Calculated properties

Calculations on CsCl-type RbBr (Pm-3m, cubic) (+2.25% strain applied along the [110] axis) with DFT-PBE yield a lowest zone-centre optic mode frequency (negative when imaginary) of 51.65 cm^-1.
Calculations on TiSn4S10 (P-3m1) with PBE+D3(BJ) yield a mh* (harmonic average over directions) of 1.300 m0.
With MS2, we obtain for Au3Al2GaTe6 (Cm, monoclinic) a DOS near EF (about ±0.4 eV) of 0.252 states/eV per atom.
Calculations on Al3InP4 (P-43m) with DFT-PBEsol yield a volume of 21.6 Å^3/atom.
With DFT-PBE, we obtain for PtSi4 (P4/nbm, tetragonal) (-3% strain applied along the [100] axis) (remark: doubtful: the k-mesh, or the interpolation on it, may be too coarse) a DOS near EF (about ±0.2 eV) of 0.299 states/eV per atom.
Calculations on Sr2TiZrO6 (P4/mcc, tetragonal) with DFT-PBEsol yield a formation enthalpy of -3.29 eV per atom.
Calculations on corundum-type Ga2O3 (-1.5% biaxial strain parallel to (11-20), zero out-of-plane strain) with HSE06@PBE yield a computed band-gap energy of 4.30 eV. Measurements on unstrained Ga2O3 (α, corundum, R-3c) find a band gap of 5.1 eV.
With PBE+D3(BJ), we obtain for WMo3S8 (Imm2, orthorhombic) (biaxially strained by +2% in the (010) plane) a volume of 17.9 Å^3/atom.
With DFT-PBEsol, we obtain for MnSO4 (Cmcm) (no spin) a volume of 9.7 Å^3/atom. Measurements on MnSO4 (Cmcm) find a volume of 12.09 Å³/atom (diffraction).
Calculations on Lu2ScAlO6 (P-6m2) with MACE-MPA-0 (machine-learned potential) yield a lowest zone-centre optic mode frequency (negative when imaginary) of 71.26 cm^-1.
Calculations on AgAl4 (P-6m2, hexagonal) (biaxially strained by +1% in the (11-20) plane) with DFT-PBE yield a DOS near EF (about ±0.2 eV) of 0.366 states/eV per atom.
Calculations on cubic BaRuO3 with LDA+SOC yield a maximum atom-resolved spin moment of 0.692 Bohr magnetons.